First-principles data

Within r2SCAN+SOC, LaHg3Al (#107) (with the lattice vectors of LaZn3Al) is found to have a DOS within ~0.2 eV of EF of 0.357 states/eV per atom.
Within PET-MAD-S 1.6 (machine-learned potential), CsRbCaBrI3 (#44) (remark: without LO-TO splitting) is found to have a top zone-centre optical mode of 217 cm⁻¹.
Within GGA-PBEsol, B2 YAu (#221) is found to have a DOS within ~0.4 eV of EF of 0.688 states/eV per atom, a G_VRH of 34.06 GPa, a polycrystalline Young's modulus (Hill) of 91.39 GPa, a stiffness matrix element C11 of 135.2 GPa, a stiffness matrix element C12 of 76.61 GPa and a stiffness matrix element C44 of 37.68 GPa.
Sn2CGe (#186) was studied in GGA-PBEsol, where its DOS within ~0.2 eV of EF equals 0.235 states/eV per atom, its G_VRH equals 32.74 GPa, its polycrystalline Young's modulus (Hill) equals 85.72 GPa, its stiffness matrix element C11 equals 110.9 GPa, its stiffness matrix element C12 equals 57.33 GPa and its stiffness matrix element C13 equals 45.30 GPa.
wurtzite mercury telluride was studied in GGA-PBEsol, where its lowest Γ-point phonon frequency excluding acoustic modes (imaginary reported as negative) equals 18.37 cm⁻¹ and its lattice thermal conductivity in the c direction at room temperature equals 1.770 W/(m·K). As measured, HgTe (F-43m) has a thermal conductivity of 0.02 W/(cm K).
MnNiAl (P4/nmm) was studied in GGA-PBEsol (remark: without LO-TO splitting), where its top zone-centre optical mode equals 355 cm⁻¹.
Ag2ZnSiS2Te2 (C2) was studied in r2SCAN meta-GGA, where its atomic volume equals 24.8 Å^3/atom.
Within HSE06 hybrid DFT, W2Ta3 (#12) (with the lattice vectors of Nb2Ta3) is found to have a lowest Γ-point phonon frequency excluding acoustic modes (imaginary reported as negative) of 94.50 cm⁻¹.
Within r2SCAN meta-GGA, Ga3GeSe2 (Immm) is found to have an atomic volume of 19.9 Å^3/atom.
SrH2PbO2Br2 (Cm) was studied in HSE03, where its effective mass of electrons equals 0.59 m_e.
Within r2SCAN meta-GGA, RuCu8 (#139) is found to have a lowest Γ-point phonon frequency excluding acoustic modes (imaginary reported as negative) of 140.8 cm⁻¹.
Within DD-r2SCANH, B3As2Sb (#44) (+3% uniaxial deformation along [010], cell otherwise fixed) is found to have a calculated smallest direct gap of 1.784 eV.
Within r2SCAN meta-GGA, CdZn5SSe5 (Cm) is found to have an atomic volume of 23.1 Å^3/atom.
Within HSE06 hybrid DFT, Sr2CaIn3Bi6 (#12) ([001], [010] shear strain component = +3%) is found to have a DOS within ~0.4 eV of EF of 0.387 states/eV per atom, an energy difference ΔE with respect to the unstrained lattice of 1.008 meV per atom and a shearing stress of 0.370 GPa.
titanium dioxide-II was studied in r2SCAN meta-GGA, where its lowest Γ-point phonon frequency excluding acoustic modes (imaginary reported as negative) equals 147.6 cm⁻¹, its average electronic part of the relative permittivity equals 6.692 and its long-wavelength index of refraction (isotropic average) equals 2.587. In the lab, TiO2 (anatase, I41/amd) shows a refractive index of 2.52 (powder, pigment). In the lab, TiO2 (rutile, P42/mnm) shows an electronic permittivity of 7.37 (weighted mean over directions).
wurtzite beryllium oxide ([1-100], [11-20] shear strain component = +2.25%) was studied in r2SCAN meta-GGA, where its calculated E_gap equals 8.52 eV. Measurements on unstrained BeO (wurtzite, P63mc) find a band gap of 10.6 eV.
ZnGa3N4 (#215) was studied in r2SCAN meta-GGA, where its DOS within ~0.4 eV of EF equals 0.443 states/eV per atom, its largest normal-mode wavenumber at the simulation cell's Brillouin-zone center equals 671.8 cm⁻¹ and its formation energy referenced to the F-43m phases of ZnN and GaN equals 21.13 meV per atom.
Sr2Pd2Ag (Immm) (+1.5% shear strain between [010] and [100]) was studied in GGA-PBEsol, where its DOS within ~0.2 eV of EF equals 0.336 states/eV per atom, its energy difference ΔE with respect to the unstrained lattice equals 0.628 meV per atom and its shearing stress equals 0.557 GPa.
Within BLYP, Rh3Pt3Au2Zn4 (#139) (remark: doubtful: it includes the strain energy of another functional's geometry) is found to have a heat of formation of -0.19 eV per atom.
Within r2SCAN meta-GGA, TaBiO5 (C2/c) is found to have a Ta-site bond length averaged over the 4 nearest neighbours of 1.848 angstrom.
Within r2SCAN meta-GGA, CsCa2TaO5 (Immm) (on the lattice of RbCa2TaO5) is found to have a calculated smallest direct gap of 3.837 eV.
Within GGA-PBEsol, SrZnO2 (Cmcm) (remark: without LO-TO splitting) is found to have a top zone-centre optical mode of 641 cm⁻¹.
Ta4Nb4MnFe (#65) was studied in AM05 (remark: doubtful: it includes the strain energy of another functional's geometry), where its heat of formation equals -0.07 eV per atom.
Within GGA-PBEsol, ilmenite magnesium titanate is found to have a heat of formation of -3.06 eV per atom. Experiment gives it a formation enthalpy of -1570 kJ/mol (298 K, Kubaschewski's thermochemical tables).